Computed values

Task: estimate the GGA-PBE result for monoclinic Cu$_2$GaAlO$_4$ [P2/m] (under an applied pressure of 5 GPa).
Answer: atomic volume 10.5 Å³ per atom

Task: estimate the PBE+U result for orthorhombic Ir$_3$CoO$_6$ [Cmmm].
Answer: atomic volume 11.5 Å³ per atom

Q: What does GGA-PBE give for monoclinic SnSi$_3$C$_2$Ge$_2$ [Cm]?
A: The atomic volume is 17.1 Å³ per atom.

Task: estimate the MACE-MPA-0 (machine-learned potential) result for monoclinic PbZn$_3$Se$_2$Te$_2$ [Pm].
Answer: atomic volume 30.0 Å³ per atom

Q: What does PBE+U give for Li4MnVO6 [C2/c]?
A: The atomic volume is 8.8 Å³ per atom.

Q: What does PW91 give for spinel CdIn$_2$O$_4$?
A: The atomic volume is 14.3 Å³ per atom.
When it is measured, the volume is 13.75 Å³/atom (diffraction).

Task: estimate the GGA-PBE result for monoclinic MnV$_2$O$_6$ [C2/m] (under an applied pressure of 4 GPa).
Answer: atomic volume 11.0 Å³ per atom

Q: What does GGA-PBEsol give for tetragonal HfNbCr$_2$Mo$_4$ [P4/mmm] (-1% strain applied along the [001] axis)?
A: The atomic volume is 14.9 Å³ per atom.

Task: estimate the PET-OMAD-S (machine-learned potential) result for TlGaBi2 [P4/mmm].
Answer: atomic volume 27.6 Å³ per atom

Task: estimate the r2SCAN+D3(BJ) result for Ta3SbO10 [Pmm2].
Answer: atomic volume 13.7 Å³ per atom

Task: estimate the r2SCAN meta-GGA result for Mg2HfZrO6 [Fm-3m].
Answer: atomic volume 13.5 Å³ per atom

Q: What does GGA-PBE give for La3FeAl2O9 [P4/mmm]?
A: The atomic volume is 11.2 Å³ per atom.

Task: estimate the GGA-PBE result for orthorhombic TiSiO$_4$ [Cmmm] (+1.5% biaxial strain parallel to (010)).
Answer: atomic volume 9.6 Å³ per atom

Q: What does GGA-PBEsol give for orthorhombic Zr$_3$Ag$_3$Hg$_2$ [Pmm2] (under an applied pressure of 2 GPa)?
A: The atomic volume is 19.1 Å³ per atom.

Task: estimate the Stillinger-Weber (force field) result for monoclinic Cd$_6$TeS$_3$Se$_2$ [Cm] (+1% biaxial strain parallel to (001)).
Answer: atomic volume 27.5 Å³ per atom

Task: estimate the PET-MAD-S 1.6 (machine-learned potential) result for hexagonal SrGa$_2$ [P6/mmm] (-1.5% strain applied along the [1$\bar{1}$00] axis).
Answer: atomic volume 25.1 Å³ per atom

Q: What does GGA-PBE give for orthorhombic In$_2$AlN$_3$ [Imm2]?
A: The atomic volume is 14.2 Å³ per atom.

Q: What does GGA-PBE give for monoclinic Y$_6$TaNbO$_{14}$ [C2/m] (+0.75% biaxial strain parallel to (010))?
A: The atomic volume is 13.5 Å³ per atom.

Task: estimate the EAM (force field) result for orthorhombic Mo$_5$Ag$_2$ [Fmmm].
Answer: atomic volume 16.3 Å³ per atom

Q: What does GGA-PBEsol give for tetragonal MgO [P4$_2$/mnm] (+1% strain applied along the [001] axis)?
A: The atomic volume is 12.4 Å³ per atom.
As measured, unstrained MgO (Fm-3m) has a volume of 9.33 Å³/atom (298 K, diffraction).

Task: estimate the DFT-LDA result for Co3NiSi4 [R3] (+2.4% uniaxial strain along [0001]).
Answer: atomic volume 10.6 Å³ per atom

Task: estimate the GGA-PBE result for baddeleyite-type TiO2 [P21/c].
Answer: atomic volume 10.0 Å³ per atom
Measurements on TiO2 (P21/c) find a volume of 8.68 Å³/atom (diffraction).

Task: estimate the GGA-PBE result for rhombohedral Mg$_3$Zn$_4$O$_7$ [R3m] (R3m-ordered, unlike-pair fraction 29%).
Answer: atomic volume 12.3 Å³ per atom

Task: estimate the r2SCAN meta-GGA result for orthorhombic TiAl [Cmmm].
Answer: atomic volume 16.1 Å³ per atom

Q: What does GGA-PBEsol give for GaInZr2N4 [Cmmm]?
A: The atomic volume is 11.8 Å³ per atom.

Task: estimate the r2SCAN meta-GGA result for tetragonal Si$_2$C$_3$ [I$\bar{4}$m2] (-1.2% strain applied along the [001] axis).
Answer: atomic volume 9.4 Å³ per atom

Task: estimate the revTPSS result for calcite-type InBO$_3$.
Answer: atomic volume 10.7 Å³ per atom
As measured, it has a volume of 10.36 Å³/atom (296 K, diffraction).

Q: What does MACE-MPA-0 (machine-learned potential) give for orthorhombic BaSrTi$_2$O$_6$ [Imm2] (+1.5% biaxial strain parallel to (001))?
A: The atomic volume is 13.2 Å³ per atom.

Task: estimate the GGA-PBEsol result for monoclinic WPt$_6$Al$_6$ [Cm] (-3% biaxial strain parallel to (001)).
Answer: atomic volume 15.5 Å³ per atom

Task: estimate the r2SCAN meta-GGA result for trigonal Ru$_4$Pt [P$\bar{3}$m1] (-1% biaxial strain parallel to (0001)).
Answer: atomic volume 13.8 Å³ per atom

Q: What does GGA-PBEsol give for tetragonal Au$_2$PbSnTe$_4$ [I$\bar{4}$]?
A: The atomic volume is 35.1 Å³ per atom.

Q: What does DFT-LDA give for tetragonal LiCu$_2$P$_2$ [I4/mmm] (+1.2% strain applied along the [001] axis)?
A: The atomic volume is 13.6 Å³ per atom.
Experiment gives unstrained LiCu2P2 (I4/mmm) a volume of 14.43 Å³/atom (diffraction).